Computed values

With DFT-LDA, we obtain for intermetallic FeCo (Pnma, No. 62) a magnetic moment per atom of 2.09 μB per atom. As measured, FeCo (CsCl type (B2), Pm-3m) has a saturation moment per atom of 2.35 μB (atomically ordered).
With HSE06+D3, we obtain for C₄F₆ (R3̄m, No. 166) (at p = 6 GPa) a ΔV/V0 of -23.57 %.
Calculations on TaWCo3Ni3 (Amm2) with EAM (force field) yield an average volume per atom of 12.1 Å3/atom.
With GGA-PBEsol, we obtain for As₃F₃In₂Sc₂ (C2, No. 5) (cell parameters taken from Sc₂In₂P₃F₃) a strong optical absorption onset E_onset at 10 μm⁻¹ of 1.313 eV, a R at 589 nm of 42.48 %, a RI at 589 nm of 3.677, an extinction coefficient κ (λ = 589 nm) of 1.922, a RI at 193 nm of 1.328 and an extinction coefficient κ (λ = 193 nm) of 1.665.
With r²SCAN, we obtain for As₄BGa₄Sb (R3m, No. 160) (cell parameters taken from Ga₄BP₄Sb) a D(E) averaged from about 0.2 eV below to about 0.2 eV above EF of 0.051 states/eV per atom.
Calculations on the nickel copper selenide Ni₂CuSe₆ (C2/m, No. 12) with GGA-PBEsol yield an a-axis length of 11.10 Å, a unit cell dimension b of 3.567 Å, a cell parameter along the c axis of 7.922 Å, a ρ_calc of 6.947 g cm⁻³, a mean nearest-neighbour (NN) spacing of 2.384 Å and a lattice angle β of the conventional cell of 93.56 °.
With r²SCAN, we obtain for intermetallic Sc₄PtNi₂Al (R3̄m, No. 166) an incompressibility of 111 GPa.
Calculations on the cesium mercury selenide Cs₂HgSe₂ (C2/m, No. 12) ((001) biaxial strain, ε = -1.2%) with HSE yield a calculated direct band gap of 2.667 eV. As measured, Cs2HgSe2 (Pbam) has an optical gap of 3.0 eV (at an unstated temperature, by diffuse reflectance, on a powder).
Calculations on MgSc2N (P63/mmc) with r²SCAN yield an E_form of -1.08 eV per atom.
Calculations on the silver gallium oxide AgGaO₂ (P3m1, No. 156) with B3LYP yield a calculated energy band gap of 2.36 eV. Experimentally, AgGaO2 (α, delafossite, R-3m) has a band gap of 2.38 eV.
With r²SCAN, we obtain for the hafnium niobium molybdenum nitride Hf₂Nb₃MoN₆ (Amm2, No. 38) ((001) biaxial strain, ε = -3%) a d_max from Hf to its first coordination shell of 2.283 Å and a lattice strain Δd/d0 of the (001) planes of 2.062 %.
With GGA-PBEsol, we obtain for Cs₂F₅NaNbO (I4mm, No. 107) (uniaxial strain ε = +1% along [110]) an average volume per atom of 16.9 Å3/atom.
With TM, we obtain for the scandium zirconium iron germanide ScZrFeGe₂ (C2/m, No. 12) (remark: doubtful: it includes the strain energy of another functional's geometry) an E_form of -0.77 eV per atom.
Calculations on In3Ga3P5As (P3m1) with PET-MAD-S 1.6 (machine-learned potential) yield a Hill shear modulus of 37.39 GPa, a Young's modulus (Voigt–Reuss–Hill average) of 94.81 GPa, a C11 of 123.2 GPa, a C12 of 43.28 GPa, a C13 of 34.47 GPa and a C33 of 142.1 GPa.
With HSE, we obtain for CuBSSe (Cc) (+1.6% biaxial strain in the (100) plane) a strong optical absorption onset E_onset at 10 μm⁻¹ of 3.841 eV, a R at 589 nm of 21.75 %, a RI at 589 nm of 2.748, an extinction coefficient κ (λ = 589 nm) of 0.000, a RI at 193 nm of 2.301 and an extinction coefficient κ (λ = 193 nm) of 1.739.
With r2SCANh, we obtain for In₂S₃Te₂ (C2/m, No. 12) a calculated direct band gap of 1.489 eV.
With WC, we obtain for intermetallic MnCo₂Ga₃ (P4/mmm, No. 123) (at p = 12 GPa) a D(E) averaged from about 0.2 eV below to about 0.2 eV above EF of 0.444 states/eV per atom, a spin polarization around the Fermi energy of -3.50 %, a largest local magnetic moment (spin contribution) of 2.050 Bohr magnetons, a MCA energy (positive for easy-axis anisotropy) of 0.080 meV per atom, a magnetocrystalline anisotropy energy density (positive for an easy axis) of 1.124 MJ/m³ and an orbital moment m_orb of the most strongly magnetic element of 0.042 Bohr magnetons.
Calculations on intermetallic MnPd₄Cu₃Ni (Fmm2, No. 42) with DFT-LDA yield a calculated energy band gap of 0.00 eV.
With r²SCAN, we obtain for GeMn₂O₆Zn (R3, No. 146) a directionally averaged hole effective mass (harmonic mean) of 1.716 m_e and a largest local magnetic moment (spin contribution) of 4.411 Bohr magnetons.
With GGA-PBEsol, we obtain for Co3Al (P4/mmm) an average volume per atom of 10.9 Å3/atom.
Calculations on the indium bismuth telluride InBiTe (Pnma, No. 62) with GGA-PBEsol yield an a-axis length of 17.13 Å, a unit cell dimension b of 4.459 Å, a cell parameter along the c axis of 5.219 Å, a ρ_calc of 7.522 g cm⁻³ and a mean nearest-neighbour (NN) spacing of 2.868 Å.
With MACE-MPA-0 (machine-learned potential), we obtain for intermetallic Ta₆PtAl (Pm3̄, No. 200) (cell parameters taken from V₆PtAl) an incompressibility of 454 GPa.
With HSE, we obtain for intermetallic RbPbBi (P6₃mc, No. 186) ((112̄0) biaxial strain, ε = +1%) a calculated energy band gap of 0.43 eV.
With GGA-PBEsol, we obtain for the yttrium scandium aluminum nitride Y₂ScAlN₄ (Pmm2, No. 25) (remark: doubtful: the gap is so narrow that the bands may be inverted) a directionally averaged hole effective mass (harmonic mean) of 0.349 m_e.
With BEEF-vdW, we obtain for C₁₀H₂₂ (P1̄, No. 2) (remark: doubtful) a directionally averaged hole effective mass (harmonic mean) of 2.166 m_e.
Calculations on the cesium magnesium germanide Cs₂MgGe (Cmcm, No. 63) with r²SCAN yield a directionally averaged hole effective mass (harmonic mean) of 0.881 m_e, a Hill shear modulus of 5.13 GPa, a Young's modulus (Voigt–Reuss–Hill average) of 13.60 GPa, a Poisson's ratio νH in the Hill approximation of 0.326 and a vL (polycrystal) of 2.378 km s⁻¹.
Calculations on Mg2MoInO6 (R3) (-1% biaxial strain in the (0001) plane) with HSE yield an average volume per atom of 10.9 Å3/atom.
With PET-MAD-S 1.6 (machine-learned potential), we obtain for CaLa3Te4 (Cmmm) an incompressibility of 50 GPa.
Calculations on Ba₃C₃N₃Rh (P6₃/m, No. 176) (at p = 4 GPa) with HSE yield a calculated energy band gap of 1.02 eV.
Calculations on Er₂STe (R3̄m, No. 166) with HISS yield a largest local magnetic moment (spin contribution) of 2.998 Bohr magnetons.
With GGA-PBEsol, we obtain for the yttrium iron germanide YFeGe₂ (Cmcm, No. 63) a D(E) averaged from about 0.2 eV below to about 0.2 eV above EF of 0.909 states/eV per atom.
Calculations on intermetallic Ti₆NiBi₂ (P6̄2m, No. 189) with BEEF-vdW yield a D(E) averaged from about 0.2 eV below to about 0.2 eV above EF of 0.995 states/eV per atom.